Crystal, Space group, Case, expt., Functional, Remark, Result
cadmium carbodiimide, R-3m, "manganese substituting for cadmium, 25% Mn", -, DSH, "doubtful: the k-points may have missed a band edge, or a crossing of bands", calculated widest DOS gap near the Fermi level E_F 4.279 eV; calculated energy separation between the highest filled and lowest empty states 4.279 eV
ceria (cerium(IV) oxide), Fm-3m, "niobium substituting for cerium, 1 in 8", "undoped CeO2 (fluorite, Fm-3m): band gap = 3.25 eV (powder, diffuse reflectance)", PBEsol, -, calculated widest DOS gap near the Fermi level E_F 2.169 eV; calculated energy separation between the highest filled and lowest empty states 0.000 eV
Ba5CrN5, C2/m, "arsenic substituting for nitrogen (site 1 of 3), 1 in 20", -, r2SCAN, -, calculated widest DOS gap near the Fermi level E_F 0.475 eV; calculated energy separation between the highest filled and lowest empty states 0.212 eV
HfSn3O8, P2, "nitrogen substituting for oxygen (site 4 of 4), 1 in 16", -, TASK, -, calculated widest DOS gap near the Fermi level E_F 2.330 eV; calculated energy separation between the highest filled and lowest empty states 2.330 eV
Sc6TeO12, R-3, "Ti substituting for Sc, 1 in 12", -, r2SCAN+rVV10, doubtful: the cell isn't fully relaxed, calculated widest DOS gap near the Fermi level E_F 2.248 eV; calculated energy separation between the highest filled and lowest empty states 0.620 eV
CaGe3S4, Pm, "aluminum substituting for germanium (site 1 of 3), 8.33% Al", -, rVV10, -, calculated widest DOS gap near the Fermi level E_F 0.446 eV; calculated energy separation between the highest filled and lowest empty states 0.000 eV
BiAt, C2/m, "neutral missing astatine atom (site 2 of 2), 24-atom cell", -, HSE06+D3(BJ), -, calculated widest DOS gap near the Fermi level E_F 0.389 eV; calculated energy separation between the highest filled and lowest empty states 0.000 eV
SnTeS4, -, isolated sheet, -, PBEsol, -, calculated widest DOS gap near the Fermi level E_F 0.740 eV; calculated energy separation between the highest filled and lowest empty states 0.740 eV
demicheleite-(Cl) (bismuth thiochloride), -, -, band gap = 1.89 eV (SbSI type), DD-r2SCANH, -, calculated widest DOS gap near the Fermi level E_F 2.837 eV; calculated energy separation between the highest filled and lowest empty states 2.837 eV
K3Ta2BiO9, P-3m1, "hafnium substituting for tantalum, 1 in 4", -, HSE06, -, calculated widest DOS gap near the Fermi level E_F 2.817 eV; calculated energy separation between the highest filled and lowest empty states 0.000 eV; largest atomic spin magnetic moment 0.157 μB
beta-sulfuric anhydride, -, "platinum substituting for sulfur, 12.5% Pt", -, rVV10, doubtful, calculated widest DOS gap near the Fermi level E_F 1.306 eV
orthorhombic silicon(IV) sulfide, -, "lead substituting for silicon, 10% Pb", -, r2SCAN+D3(BJ), doubtful, calculated widest DOS gap near the Fermi level E_F 1.739 eV
CsBe2I5, C2, "Te substituting for I (site 1 of 3), 1 in 20", -, HSE06, -, calculated widest DOS gap near the Fermi level E_F 3.301 eV; calculated energy separation between the highest filled and lowest empty states 1.390 eV; net spin magnetisation per cell 1 μB; largest atomic spin magnetic moment 0.374 μB
Ga3PAsSb, Pmn2_1, "neutral arsenic-on-phosphorus antisite defect, 24-atom cell", -, r2SCANh, -, calculated widest DOS gap near the Fermi level E_F 0.986 eV; calculated energy separation between the highest filled and lowest empty states 0.986 eV
gallium monosulfide, R-3m, "tantalum substituting for gallium, 1 in 14", "GaS (3-layer polytype, R-3m): band gap = 2.55 eV (film, room-temperature photoluminescence)", PBEsol, doubtful, calculated widest DOS gap near the Fermi level E_F 0.527 eV
KBiSTe, R3m, "neutral Te vacancy, 28-atom cell", -, r2SCAN, -, calculated widest DOS gap near the Fermi level E_F 1.477 eV; calculated energy separation between the highest filled and lowest empty states 1.477 eV
cesium octahydridotriborate, Cmcm, "silicon substituting for boron (5-fold site), 1 in 18", -, r2SCAN+D3(BJ), -, calculated widest DOS gap near the Fermi level E_F 3.030 eV; calculated energy separation between the highest filled and lowest empty states 1.181 eV
Sc2InGaN4, R3m, "neutral indium-on-gallium antisite defect, 32-atom cell", -, r2SCAN+D3(BJ)-ATM, -, calculated widest DOS gap near the Fermi level E_F 1.347 eV; calculated energy separation between the highest filled and lowest empty states 1.347 eV
BaRuO4F, C2/m, -, -, LC-ωPBE, doubtful, calculated widest DOS gap near the Fermi level E_F 7.102 eV; calculated energy separation between the highest filled and lowest empty states 7.102 eV
technetium(III) chloride, R-3m, "iodine substituting for chlorine (site 2 of 3), 1 in 18", -, r2SCAN+rVV10, -, calculated widest DOS gap near the Fermi level E_F 0.758 eV; calculated energy separation between the highest filled and lowest empty states 0.758 eV
magnesium monoxide, -, "arsenic substituting for magnesium, 1 in 27", "undoped MgO (magnesia, Fm-3m): band gap = 7.8 eV", HSE06, -, calculated widest DOS gap near the Fermi level E_F 3.683 eV; calculated energy separation between the highest filled and lowest empty states 0.626 eV; net spin magnetisation per cell 1 μB; largest atomic spin magnetic moment 0.375 μB
LiSc2NbN4, Fmm2, "bismuth substituting for scandium, 1 in 8", -, B3PW91, -, calculated widest DOS gap near the Fermi level E_F 2.217 eV; calculated energy separation between the highest filled and lowest empty states 2.217 eV
Al4B3P3As4, R3m, "neutral phosphorus-on-arsenic antisite defect (site 4 of 4), 56-atom cell", -, RS-DDH, -, calculated widest DOS gap near the Fermi level E_F 1.174 eV; calculated energy separation between the highest filled and lowest empty states 1.174 eV
gallium mononitride, P4_2/mnm, "manganese substituting for gallium, 1 in 16", "undoped GaN (wurtzite, P63mc): band gap = 3.4 eV (at Γ)", HSE06, -, calculated widest DOS gap near the Fermi level E_F 1.639 eV; calculated energy separation between the highest filled and lowest empty states 1.639 eV; net spin magnetisation per cell 4 μB; largest atomic spin magnetic moment 3.461 μB
cubic BaZrO3, Pm-3m, "Si substituting for O, 8.33% Si", "undoped BaZrO3 (cubic perovskite, Pm-3m): band gap = 5.3 eV", DD-PBE0, doubtful, calculated widest DOS gap near the Fermi level E_F 1.844 eV
NiSeO4, Cmcm, -, -, r2SCANh, -, calculated widest DOS gap near the Fermi level E_F 3.551 eV; calculated energy separation between the highest filled and lowest empty states 3.551 eV; largest atomic spin magnetic moment 1.748 μB
ZnIn2SSe3, P1, "antimony substituting for selenium (site 2 of 3), 1 in 15", -, HSE06, -, calculated widest DOS gap near the Fermi level E_F 1.040 eV; calculated energy separation between the highest filled and lowest empty states 1.040 eV; net spin magnetisation per cell 1 μB; largest atomic spin magnetic moment 0.354 μB
GeS2, Pc, "Sn substituting for Ge (site 1 of 6), 1 in 12", undoped GeS2 (phase not stated): band gap = 3.4 eV, GW (G0W0 from r2SCAN), -, calculated widest DOS gap near the Fermi level E_F 4.154 eV; calculated energy separation between the highest filled and lowest empty states 4.154 eV
lanthanum orthovanadate, I4_1/a, "chlorine substituting for oxygen, 12.5% Cl", "undoped LaVO4 (monoclinic monazite, P21/c): band gap = 3.5 eV (powder)", HSE06, -, calculated widest DOS gap near the Fermi level E_F 3.105 eV; calculated energy separation between the highest filled and lowest empty states 3.105 eV; net spin magnetisation per cell 1 μB; largest atomic spin magnetic moment 0.779 μB
ScGa3Al3N7, Cm, -, -, LDA, -, calculated widest DOS gap near the Fermi level E_F 2.758 eV; calculated energy separation between the highest filled and lowest empty states 2.758 eV
2H-ScCuO2, P6_3/mmc, -, ScCuO2 (phase not stated): optical gap = 3.3 eV, HSE06, -, calculated widest DOS gap near the Fermi level E_F 3.691 eV; calculated energy separation between the highest filled and lowest empty states 3.691 eV
Y2Sc3In3N8, C2/m, "P substituting for N (site 3 of 5), 1 in 16", -, r2SCAN0, -, calculated widest DOS gap near the Fermi level E_F 2.815 eV; calculated energy separation between the highest filled and lowest empty states 2.815 eV